| compound | symmetry | system | experimental value | method | remark | result |
|---|---|---|---|---|---|---|
| PbAt2 | R-3m | ultrathin sheet, 3 layers thick | - | DFT-HSE06 | - | computed lowest direct bandgap 2.337 eV |
| BaAg | - | (010) film, about 10 Å thick, with Cu for the outermost Ag | - | DFT-PBEsol | - | density of states within about 0.2 eV of the Fermi energy 0.722 states/eV per atom |
| VPt7 (100) surface | I4/mmm | 7.8 Å thick film | - | DFT-HSE06 | doubtful | work function φ 5.34 eV |
| WSe6ICl6 | P-1 | S_Se defect (site 3 of 3), sublattice concentration 1/12 | - | HSE06+D3(BJ) | - | substitutional energy -0.09 eV |
| Cd3ZnS4 | Pm | - | - | DFT-HSE06 | - | computed largest Eg near the Fermi energy 2.274 eV; computed HOMO-LUMO gap 2.274 eV |
| CdCN2 | R-3m | Al_Cd defect, sublattice concentration 1/8 | - | r2SCAN+SOC | doubtful: it includes the strain energy of another functional's geometry | substitutional energy -1.00 eV |
| La2PtPdP2 | P-6m2 | S_P defect (next to 3 Pd), sublattice concentration 1/8 | - | optB86b-vdW | - | density of states within about 0.4 eV of the Fermi energy 0.492 states/eV per atom |
| InGa2AlO6 (001) surface | C2/c | 7.8 Å thick film | - | DFT-r2SCAN | - | electron affinity (EA) 4.65 eV |
| LaAgZn2 | Fm-3m | neutral v_La defect, cell size N_atoms = 32 | - | AM05 | - | density of states within about 0.4 eV of the Fermi energy 0.586 states/eV per atom |
| CdGeO3 perovskite | Pnma | - | - | r2SCAN+rVV10 | - | computed largest Eg near the Fermi energy 1.987 eV; computed HOMO-LUMO gap 1.987 eV |
| TiRuAgAl (100) surface | I-4m2 | 7.5 Å thick film | - | r2SCAN+rVV10 | - | density of states within about 0.2 eV of the Fermi energy 0.508 states/eV per atom |
| Y8S7 | I4/mmm | neutral v_S defect (site 3 of 3), 30-atom supercell, S-rich conditions | - | SevenNet-l3i5 (machine-learned potential) | - | defect formation enthalpy ΔHf 4.17 eV |
| MgGa2Al2 | I4/mmm | (100) surface, 10.3 Å film | - | HISS | doubtful | density of states within about 0.2 eV of the Fermi energy 0.310 states/eV per atom |
| Ru3Pt2Ag (010) surface | Cm | 5.4 Å thick film | - | mBEEF | - | work function φ 4.96 eV |
| Ge3Si7 | I-4m2 | - | Si0.70Ge0.30 (alloy, amorphous): optical gap = 1.5 eV (film, hydrogenated amorphous alloy) | DFT-HSE06 | - | computed largest Eg near the Fermi energy 0.945 eV; computed HOMO-LUMO gap 0.945 eV |
| YPd2Sb (10-10) surface | P63/mmc | 11.7 Å thick film | - | SevenNet-0 (machine-learned potential) | - | surface energy per unit area 1.16 J/m² |
| Co2Pd2Ni (110) surface | I4mm | 3.7 Å thick film | - | DFT-r2SCAN | - | average distance from each atom to its closest neighbor 2.377 Å; distance between the top and bottom atomic planes of the slab 2.034 Å; minimum nearest-neighbour distance 2.294 Å |
| Al2GeO5 (001) surface | Cmcm | 4.7 Å thick film | - | WC | doubtful: it includes the strain energy of another functional's geometry | surface energy per unit area 2.06 J/m² |
| La3Li3Bi4 | I-43d | - | - | HSE12 | - | computed electronic band gap 0.80 eV |
| TiNb2Pt | P42/mmc | Fe_Pt defect, sublattice concentration 1/8 | - | DFT-HSE06 | - | density of states within about 0.4 eV of the Fermi energy 0.487 states/eV per atom |
| Ca2MgRuO6 | C2/m | - | - | DFT (LDA) | - | density of states within about 0.4 eV of the Fermi energy 0.465 states/eV per atom; DOS spin polarization near EF 27.82 %; maximum spin magnetic moment on a single atom 0.990 μ_B |
| BaC2 | C2/c | Cs substituting for Ba, 25% Cs | - | rMGGAC | - | net spin magnetic moment per cell 0.999 μ_B; maximum spin magnetic moment on a single atom 0.121 μ_B |
| nantokite (CuCl) | - | - | volume = 19.90 Å³/atom (diffraction) | DFT-r2SCAN | - | average volume per atom 19.2 Å^3/atom |
| HfW2MoSi7As | Cmmm | two solute atoms far from each other | - | r2SCAN+rVV10 | - | density of states within about 0.4 eV of the Fermi energy 0.253 states/eV per atom |